Calculations on Mn2AlN3 (Cm, No. 8) with r2SCAN+rVV10 yield a mean atomic volume of 10 Å^3/atom.
With HSEsol, we obtain for PbTi(BO3)2 (R-3, No. 148) a mean atomic volume of 11 Å^3/atom.
Calculations on Ag2SnCl4 (I4/mmm, No. 139) with r2SCAN+rVV10 yield a mean atomic volume of 24 Å^3/atom.
Experiment gives Zn3Ta2O8 (C2/c) a volume of 12.26 Å³/atom (diffraction). With HSE06, we obtain for Zn3Ta2O8 (C2/c) a mean atomic volume of 12 Å^3/atom.
With r²SCAN, we obtain for Li3Ba3CaLuHfO9 (C2221, No. 20) a mean atomic volume of 14 Å^3/atom.
With r²SCAN, we obtain for Nb2S (P4/nmm, No. 129) a mean atomic volume of 18 Å^3/atom.
With r2SCAN+rVV10, we obtain for CsTh2As2P (P-3m1, No. 164) a mean atomic volume of 32 Å^3/atom.
With r2SCAN+rVV10, we obtain for HgCd2 (P-3m1, No. 164) a mean atomic volume of 22 Å^3/atom.
Calculations on ScZr2N3 (P63mc, No. 186) with r²SCAN yield a mean atomic volume of 12 Å^3/atom.
Experimentally, LiCu2Si (Fm-3m) has a volume of 12.04 Å³/atom (diffraction). With r²SCAN, we obtain for LiCu2Si (Fm-3m, No. 225) a mean atomic volume of 12 Å^3/atom.
With r²SCAN, we obtain for GaVO4 (C2221, No. 20) a mean atomic volume of 18 Å^3/atom.
With HSE06, we obtain for Na3AgO (Pm-3m, No. 221) a mean atomic volume of 20 Å^3/atom.
Calculations on Fe14GaSi (P4/mmm, No. 123) with r²SCAN yield a mean atomic volume of 12 Å^3/atom.
Calculations on NaGa3O5 (C2/m, No. 12) with r²SCAN yield a mean atomic volume of 10 Å^3/atom.
Calculations on MgAl3As3Te (P3m1, No. 156) with r2SCAN+rVV10 yield a mean atomic volume of 25 Å^3/atom.
With r²SCAN, we obtain for Zr9C6As4 (R-3m, No. 166) a mean atomic volume of 16 Å^3/atom.
With HSE06, we obtain for Rb16B8O21 (P1, No. 1) a mean atomic volume of 18 Å^3/atom.
With r²SCAN, we obtain for Ca2Cu2Al (Immm, No. 71) a mean atomic volume of 21 Å^3/atom.
Calculations on La16OTe31 (Cm, No. 8) with r²SCAN yield a mean atomic volume of 33 Å^3/atom.
Calculations on AlCrMoO6 (P42nm, No. 102) with r2SCAN+U yield a mean atomic volume of 10 Å^3/atom.
Calculations on BaSr8CaBe4Ti2N12 (P4/nmm, No. 129) with r²SCAN yield a mean atomic volume of 17 Å^3/atom.
With r²SCAN, we obtain for Li2Ti2As2O (I4/mmm, No. 139) a mean atomic volume of 16 Å^3/atom.
Calculations on Ru2TaGe (I4/mmm) with r²SCAN yield a mean atomic volume of 15 Å^3/atom.
With HSEsol, we obtain for TlMg3Zn8Te12 (P1, No. 1) a mean atomic volume of 30 Å^3/atom.
Calculations on Cs2GaNbSe5 (C2, No. 5) with r2SCAN+rVV10 yield a mean atomic volume of 32 Å^3/atom.
Calculations on In15GaO24 (R-3, No. 148) with r²SCAN yield a mean atomic volume of 13 Å^3/atom.
When Ga2O3 (C2/m) is measured, the volume is 10.44 Å³/atom (273 K, diffraction). Calculations on Ga2O3 (P63/mmc, No. 194) with r²SCAN yield a mean atomic volume of 10 Å^3/atom.
With r²SCAN, we obtain for Ca2RuO6 (P42/mnm, No. 136) a mean atomic volume of 14 Å^3/atom.
Calculations on BiFeCl4 (P4/nnc) with r²SCAN yield a mean atomic volume of 29 Å^3/atom.
With r2SCAN+U, we obtain for Mg3Ge3V2O12 (C2/c) a mean atomic volume of 11 Å^3/atom.
Calculations on Pd2HgAl (P4/mmm, No. 123) with r²SCAN yield a mean atomic volume of 16 Å^3/atom.
When ZnO (P63mc) is measured, the volume is 11.90 Å³/atom (293 K, diffraction). Calculations on ZnO (Cmmm, No. 65) with r²SCAN yield a mean atomic volume of 11 Å^3/atom.